Computed values

Crystal, Space group, Case, Method, Result, expt.
cristobalite-type BPO4, I-4, at 3 GPa, DFT (PBEsol), cell volume per atom 10.1 Å3/atom, BPO4 (I-4) at ambient pressure: volume = 10.38 Å³/atom (diffraction)
A15 Cr3Ge, -, on the lattice of Cr3Si, DFT (PBEsol), electronic density of states near the Fermi level (within about 0.2 eV) 0.707 states/eV per atom; highest spin moment of any atom 0.000 Bohr magnetons, -